Computed values

Crystal	Symmetry	Case	measured	Method	Remark	Result
Cs₃Rb₂AuSbP	#160	-	-	mBJ	-	harmonic average of the effective mass of holes over crystal directions 1.242 m_0
IrAl₂	#225	+1% axial strain in the [111] direction	-	r²SCAN	-	DOS within ~0.2 eV of EF 0.398 states/eV per atom; average vF 8.914 10⁵ m/s; E_strain 0.705 meV/atom; uniaxial stress (+ tensile, − compressive) 1.378 GPa
Ca₃Cu₂O₄Cl₂	#139	biaxial ε∥ = -2%, (100) plane	unstrained Ca3Cu2O4Cl2 (I4/mmm): band gap 1.4 eV (single crystal, 77 K, scanning tunnelling spectroscopy)	LAK	-	theoretical bandgap 0.00 eV
Zr₃Ga₂	#127	-	a = 7.349, c = 3.692 Å (diffraction)	r²SCAN	-	mass per unit volume 6.888 g/cc; average distance from each atom to its closest neighbor 2.714 Å; cell length a 7.333 Å; lattice parameter c 3.704 Å; mean distance between the Ga site and its first-shell neighbors 2.544 Å
C₆H₁₁AuCl₂S₃	#19	+1% axial strain in the [001] direction	-	rVV10	-	me* 1.76 m_0
Ti₅SSe₉	#156	at the lattice parameters of Hf₅SSe₉	-	r2SCAN+D3(BJ)	-	Voigt–Reuss–Hill shear modulus 16.32 GPa; modulus of elasticity (Hill average) 35.73 GPa; elastic modulus C11 82.42 GPa; elastic modulus C12 9.18 GPa; elastic modulus C13 -0.56 GPa
CuC2N3	Pnma	-2% biaxial strain in the (001) plane	-	r²SCAN	-	d_max from Cu to its first coordination shell 1.816 Å
ScInN₂	#156	-3.6% axial strain in the [0001] direction	-	r²SCAN	-	me* 0.21 m_0
Na₃Mn₂BiO₆	#5	biaxial ε∥ = +0.75%, (001) plane	-	HSE	-	theoretical direct band gap 2.429 eV; maximum site-projected spin moment 3.756 μB
orthorhombic CsPbBr₃	#62	+2% axial strain along [001] at fixed cross-section	-	r²SCAN	-	E_strain 0.942 meV/atom; uniaxial stress (+ tensile, − compressive) 0.429 GPa
ZrTi₃Pt₄In₂Sb₂	#5	at the lattice parameters of ZrTi₃Ni₄In₂Sb₂	-	GGA-PBEsol	doubtful	me* 0.57 m_0
CrIr₃	#194	-	-	SevenNet-l3i5 (machine-learned potential)	-	atomic volume 13.8 Å³/atom
MgPd₄Zn₂Ga	#38	-	-	BEEF-vdW	-	DOS within ~0.4 eV of EF 0.314 states/eV per atom
Hf₂TaS₂Se₄	#156	-	-	r2SCAN+rVV10	doubtful: it includes the strain energy of another functional's geometry	enthalpy of formation -1.41 eV/atom
Sc2Pt6B	Fm-3m	-	-	LDA	-	atomic volume 14.6 Å³/atom
NaAlS2	R-3m	-	-	GGA-PBEsol	-	me* 0.22 m_0